Simulation summary

With r2SCAN, we obtain for NiCo<sub>2</sub>Si (space group Fm-3m, No. 225) (remark: doubtful) a V/N of 11 Å^3/atom.
With PET-MAD-S 1.6 (machine-learned potential), we obtain for Si<sub>6</sub>CGe<sub>5</sub> (space group P3m1, No. 156) (-1.5% (0001) biaxial strain) a V/N of 19 Å^3/atom.
Calculations on Ruddlesden-Popper Sr2HfO4 (space group I4/mmm) (-2% uniaxial strain along [100]) with PBE yield a V/N of 15 Å^3/atom.
Calculations on zinc-blende FeN (space group F-43m) (-1.2% biaxial strain in the (001) plane) with PBE yield a V/N of 10 Å^3/atom. In the lab, unstrained FeN (F-43m) shows a volume of 9.99 Å³/atom (diffraction).
With PET-MAD-S 1.6 (machine-learned potential), we obtain for Ti2VCu3 (space group P3m1) (at 8 GPa) a V/N of 13 Å^3/atom.
With PBE, we obtain for rutile-type SiO<sub>2</sub> a V/N of 8 Å^3/atom. In the lab, SiO2 (P42/mnm) shows a volume of 7.75 Å³/atom (diffraction).
With r²SCAN+D3(BJ), we obtain for NbIr$_2$BiS$_8$ (space group Pmn2$_1$) ((001) plane strained biaxially by +1%) a V/N of 21 Å^3/atom.
Calculations on CoNi3Si8 (space group C2/m) (+2% biaxial strain in the (100) plane) with GFN1-xTB (tight binding) yield a V/N of 15 Å^3/atom.
With r²SCAN+D3(BJ), we obtain for InGaPAs (space group R3m) (-1% biaxial strain in the (0001) plane) a V/N of 24 Å^3/atom.
With GFN1-xTB (tight binding), we obtain for CuCl<sub>2</sub> (space group P4/mmm, No. 123) a V/N of 24 Å^3/atom. When CuCl2 (C2/m) is measured, the volume is 21.92 Å³/atom (diffraction).
With PET-OMAD-S (machine-learned potential), we obtain for NbMo2 (space group P-3m1) (+3.6% biaxial strain in the (0001) plane) a V/N of 16 Å^3/atom.
With r²SCAN+rVV10, we obtain for PtSiCSn (space group R3m, No. 160) (at p = 8 GPa) a V/N of 14 Å^3/atom.
Calculations on Tl<sub>2</sub>Ga<sub>2</sub>SeTe<sub>3</sub> (space group Fmm2, No. 42) (+1% (100) biaxial strain) with PET-OMat-S (machine-learned potential) yield a V/N of 32 Å^3/atom.
With SevenNet-l3i5 (machine-learned potential), we obtain for AlBN<sub>2</sub> (space group P3m1, No. 156) (-1.2% (0001) biaxial strain) a V/N of 8 Å^3/atom.
With PBEsol, we obtain for FeNiB (space group Fmmm) a V/N of 9 Å^3/atom.
Calculations on AgAlTe<sub>2</sub> (space group Amm2, No. 38) with PBE+D3(BJ) yield a V/N of 26 Å^3/atom. Measurements on AgAlTe2 (I-42d) find a volume of 29.31 Å³/atom (diffraction).
Calculations on KNaCo<sub>4</sub>Se<sub>4</sub> (space group C2/m, No. 12) (-0.75% (001) biaxial strain) with SevenNet-l3i5 (machine-learned potential) yield a V/N of 19 Å^3/atom.
Calculations on Sn<sub>3</sub>Ge<sub>5</sub> (space group Cm, No. 8) with GFN1-xTB (tight binding) yield a V/N of 26 Å^3/atom.
Calculations on ZnTe (space group P6<sub>3</sub>mc, No. 186) with PBEsol yield a V/N of 28 Å^3/atom. When ZnTe (F-43m) is measured, the volume is 28.08 Å³/atom (diffraction).
With PBE, we obtain for HfZr<sub>2</sub>TiO<sub>8</sub> (space group I-4, No. 82) (+0.5% (110) biaxial strain) a V/N of 11 Å^3/atom.
With AM05, we obtain for half-Heusler MgCuSb (+1.5% (001) biaxial strain) a V/N of 20 Å^3/atom. When unstrained MgCuSb (F-43m) is measured, the volume is 19.55 Å³/atom (diffraction).
With PBEsol, we obtain for Ca<sub>2</sub>La (space group Fd-3m, No. 227) a V/N of 41 Å^3/atom.
With PET-OMat-S (machine-learned potential), we obtain for TaVS<sub>5</sub> (space group I4mm, No. 107) (at p = 1 GPa) a V/N of 31 Å^3/atom.
Calculations on AuVC<sub>2</sub>O<sub>6</sub> (space group R-3, No. 148) with LDA yield a V/N of 10 Å^3/atom.
Calculations on CoSi (space group F-43m, No. 216) with revPBE yield a V/N of 17 Å^3/atom.
With SevenNet-l3i5 (machine-learned potential), we obtain for HfZnO<sub>3</sub> (space group R32, No. 155) (+1.5% uniaxial deformation along [0001]) a V/N of 12 Å^3/atom.
With PBEsol, we obtain for double perovskite Ba<sub>2</sub>CaTeO<sub>6</sub> (at p = 3 GPa) a V/N of 14 Å^3/atom.
With LDA, we obtain for TiSi (space group F-43m, No. 216) (at p = 12 GPa) a V/N of 20 Å^3/atom.
With r2SCAN, we obtain for Zn<sub>4</sub>S<sub>3</sub>Te (space group Cm, No. 8) (-2% (001) biaxial strain) a V/N of 21 Å^3/atom.
Calculations on Ni<sub>2</sub>CoPd (space group P4/mmm, No. 123) with EAM (force field) yield a V/N of 12 Å^3/atom.
With vdW-DF-C09, we obtain for Pd3Ir2NiSi3 (space group Pm) a V/N of 14 Å^3/atom.
Calculations on BaSrNb<sub>2</sub>O<sub>6</sub> (space group P4/mmm, No. 123) with SevenNet-0 (machine-learned potential) yield a V/N of 14 Å^3/atom.